(1 0 0) Cu$_2$Si$_2$Sr surface (space group I4/mmm), 6.2 Å thick film / SOGGA / electron work function: 3.8 eV
orthorhombic antimony selenide / HSE06@PBE / theoretical minimum vertical band gap: 1.290 eV [observed: smallest direct gap 1.17 eV (orthorhombic, 298 K)]
V4Au2CN (space group P-3m1), (10-10) surface, 5.0 Å film / r2SCAN (remark: doubtful) / DOS within ~0.2 eV of E$_F$: 0.571 states/eV per atom / electron spin polarization in an energy window around E$_F$: 38.20 % / maximum local spin moment: 1.686 μB
CuHg2GaSe4 (space group I-42m), neutral Se vacancy, 32-atom cell / HSE06 / theoretical largest E$_g$ near the Fermi energy: 1.090 eV / theoretical HOMO-LUMO gap: 1.090 eV
In$_5$NP$_4$ (space group R3m) / HSE06 / theoretical band-gap energy: 0.0 eV
O$_9$Te$_4$ (space group R-3), manganese incorporated on the tellurium sublattice ($\mathrm{Mn_{Te}}$) (4-fold site), site fraction 1/8 / r²SCAN+rVV10 / total magnetization of the cell: 3 μB / maximum local spin moment: 2.757 μB
Ti2WCr3 (space group P4/mmm) / rev-vdW-DF2 / DOS within ~0.4 eV of E$_F$: 1.316 states/eV per atom / electron spin polarization in an energy window around E$_F$: -16.43 % / maximum local spin moment: 1.318 μB
(1 1 0) BiIn$_2$P surface (space group I-42d), 8.9 Å thick film / HSE06 / theoretical band-gap energy: 1.2 eV
PdP$_3$ (palladium triphosphide) (space group Im-3), selenium incorporated on the phosphorus sublattice ($\mathrm{Se_{P}}$), site fraction 1/24 / TM (remark: doubtful: it includes the strain energy of another functional's geometry) / energy of substitution: 0.8 eV
(0 1 0) Al$_2$In$_2$PSb$_3$ surface (space group Cm), 8.7 Å thick film / r²SCAN+D3(BJ)-ATM+SOC (remark: doubtful: it includes the strain energy of another functional's geometry) / specific surface energy: 0.7 J/m^2
CaGaAlS4 (space group C2/c), Sn substituting for Ga, 1 in 6 / PBEsol / energy of substitution: 1.5 eV
CaLaN$_4$ (space group C2), hafnium incorporated on the calcium sublattice ($\mathrm{Hf_{Ca}}$), site fraction 1/4 / r2SCAN / DOS within ~0.4 eV of E$_F$: 0.484 states/eV per atom
defect stannite zinc gallium selenide, silicon incorporated on the gallium sublattice ($\mathrm{Si_{Ga}}$), site fraction 1/10 / r2SCAN / lattice parameter a: 5.499 Å / length of lattice vector c: 11.21 Å / average bond length at the dopant site (4 nearest neighbors): 2.339 Å / lattice volume change on a per-atom basis: 0.661 %
corundum-type indium sulfide / r2SCAN / theoretical largest E$_g$ near the Fermi energy: 1.004 eV / theoretical HOMO-LUMO gap: 1.004 eV [observed: In2S3 (β, I41/amd): band gap 2.0 eV (direct)]
Al$_4$AsIn$_4$P$_7$ (space group Pm), germanium incorporated on the indium sublattice ($\mathrm{Ge_{In}}$) (site 3 of 4), site fraction 1/8 / vdW-DF-cx (remark: doubtful: it includes the strain energy of another functional's geometry) / energy of substitution: 1.0 eV
(11-20) CaIr$_2$O$_6$ surface (space group P-31m), 5.2 Å thick film / r2SCAN / specific surface energy: 1.2 J/m^2
(10-10) Au$_4$YZn$_3$ surface (space group R-3m), 3.8 Å thick film / LDA / electron work function: 4.6 eV
GaIn$_9$PbSn (space group Pmm2) / PET-OMAD-S (machine-learned potential) (remark: doubtful: it relaxed to a cell whose proportions differ from the given one's by over 8%) / Hill-averaged shear modulus G$_H$: 5.14 GPa / Hill Young's modulus E$_H$: 14.83 GPa / largest normal-mode wavenumber at the simulation cell's Brillouin-zone center: 111.5 cm⁻¹ / mixing enthalpy with respect to Pmmm In$_9$GaSn$_2$ and Pmmm In$_9$GaPb$_2$: 0.093 meV/atom / Hill-averaged Poisson ratio: 0.442 / isotropic aggregate V$_P$: 2.523 km s⁻¹
LaAgSeTe (space group P21/c) / r²SCAN+rVV10 / ΔE$_f$: -1.4 eV/atom
GeH$_6$Zn (space group R-3) / PBEsol / DOS within ~0.4 eV of E$_F$: 0.117 states/eV per atom
Al$_3$Hf$_{12}$Zr (space group P4/mmm) / PBEsol / DOS within ~0.4 eV of E$_F$: 0.980 states/eV per atom
Pb$_5$S$_2$Se$_3$ (space group C2/m), neutral interstitial copper ($\mathrm{Cu_{i}}$), 30-atom simulation cell / revTPSS / theoretical largest E$_g$ near the Fermi energy: 0.394 eV / theoretical HOMO-LUMO gap: 0.000 eV
AlGa$_7$Se$_4$Te$_4$ (space group P3m1), neutral selenium on the gallium site ($\mathrm{Se_{Ga}}$) (site 6 of 7), 48-atom simulation cell / r2SCAN / total magnetization of the cell: 0.998 μB / maximum local spin moment: 0.164 μB
S$_3$SeSnZr (space group C2/m), antimony incorporated on the tin sublattice ($\mathrm{Sb_{Sn}}$) (next to 4 S and 2 Se), site fraction 1/4 / HSE06 (remark: doubtful: it includes the strain energy of another functional's geometry) / energy of substitution: 0.7 eV
(1 0 0) Si$_3$TaTi$_2$ surface (space group P2/m), 5.6 Å thick film / r²SCAN+SOC / electron work function: 3.5 eV
(1 1 0) AgAuSc surface (space group P4/mmm), 7.4 Å thick film / HSE12s / electron work function: 4.1 eV
Ba3Nb4O12 (space group Im-3m), Ca substituting for Ba, 1 in 6 / HSE06 (remark: doubtful) / DOS within ~0.4 eV of E$_F$: 0.149 states/eV per atom
Sn3Sb2As (space group I4/mmm), neutral Sb vacancy, 30-atom cell / r²SCAN+D3(BJ)-ATM+SOC / DOS within ~0.4 eV of E$_F$: 0.441 states/eV per atom
Fe$_6$MgP$_4$ (space group P-6m2) / PBEsol / DOS within ~0.4 eV of E$_F$: 1.027 states/eV per atom
Cl$_6$Pb$_2$Pd (space group P2$_1$/c) / HSE06 / lattice parameter a: 9.519 Å / cell length b: 6.630 Å / length of lattice vector c: 7.914 Å / mass density: 4.878 g/cc / mean nearest-neighbor separation: 2.552 Å / cell angle beta (conventional cell): 89.51 ° [observed: a = 9.037, b = 6.224, c = 8.162 Å (single crystal, single-crystal X-ray diffraction, on the paper's own axes)]
GaMnNbRu (space group F-43m) / OFR2 / DOS within ~0.4 eV of E$_F$: 0.766 states/eV per atom / electron spin polarization in an energy window around E$_F$: -76.93 % / maximum local spin moment: 1.059 μB
MoNTa (space group P4/nmm), cobalt incorporated on the tantalum sublattice ($\mathrm{Co_{Ta}}$), site fraction 1/8 / r2SCAN / lattice parameter a: 3.078 Å / length of lattice vector c: 7.759 Å / average bond length at the dopant site (5 nearest neighbors): 2.276 Å / lattice volume change on a per-atom basis: -0.679 %